{"compound": "Mg₆SeTe₅", "space_group": "R3, rhombohedral", "method": "PBEsol+D3(BJ)", "mean electron mass [m_e]": 0.18}
{"compound": "ordered AlAs₀.₂₅P₀.₇₅", "space_group": "P3m1, trigonal", "method": "HSE", "calculated band gap [eV]": 2.46}
{"compound": "rock-salt baria", "method": "PET-OMAD-S (machine-learned potential)", "volume [Å³/atom]": 20.9}
{"compound": "Fe₂BiSbO₈", "space_group": "Immm, orthorhombic", "system": "+2.4% uniaxial strain along [100]", "method": "SevenNet-0 (machine-learned potential)", "energy relative to the unstrained cell [meV/atom]": 4.154, "uniaxial stress, positive in tension [GPa]": 4.565}
{"compound": "Au₃NbSe₂Te₂", "space_group": "Cmm2, orthorhombic", "method": "PET-OMAD-S (machine-learned potential)", "remark": "without LO-TO splitting", "top optical phonon [cm-1]": 271}
{"compound": "plumbous fluoride", "space_group": "Fm-3m, cubic", "method": "GGA-PBEsol", "Poisson's ratio (Hill average)": 0.358, "longitudinal speed of sound in a polycrystal [km/s]": 3.709, "transverse speed of sound in a polycrystal [km/s]": 1.742, "elastic Debye temperature [K]": 226.8, "experiment": "Poisson's ratio = 0.33 (β), longitudinal speed of sound = 3.407 km/s (fluorite, single crystal, 298 K, Hill average of single-crystal constants, resonance), transverse speed of sound = 1.7 km/s (fluorite, 298 K, Hill average of single-crystal elastic constants, resonance), Debye temperature = 219 K (cubic)"}
{"compound": "elemental chlorine", "space_group": "Cmce, orthorhombic", "system": "at 2 GPa", "method": "rVV10", "remark": "without LO-TO splitting", "top optical phonon [cm-1]": 432, "experiment": "Cl (Cmce) at ambient pressure: highest zone-centre phonon = 540 cm⁻¹ (15 K, Raman spectroscopy)"}
{"compound": "CaYAuAg", "space_group": "F-43m, cubic", "method": "OFR2", "volume [Å³/atom]": 22.7}
{"compound": "RbC2N2Br", "space_group": "C2/m", "method": "GGA-PBEsol", "lowest optical phonon at the zone centre (negative if imaginary) [cm⁻¹]": -94.32, "mean electronic relative permittivity": 2.268, "long-wavelength refractive index (mean over directions)": 1.506}
{"compound": "Sc₃SbBi₂", "space_group": "P-3m1, trigonal", "method": "MACE-MPA-0 (machine-learned potential)", "lowest optical phonon at the zone centre (negative if imaginary) [cm⁻¹]": 69.82}
{"compound": "ZnH2CdO2Cl2", "space_group": "P3m1", "method": "BEEF-vdW", "remark": "without LO-TO splitting", "top optical phonon [cm-1]": 3740}
{"compound": "EuNi₃", "space_group": "R-3m, rhombohedral", "method": "GGA-PBEsol", "volume [Å³/atom]": 16.3}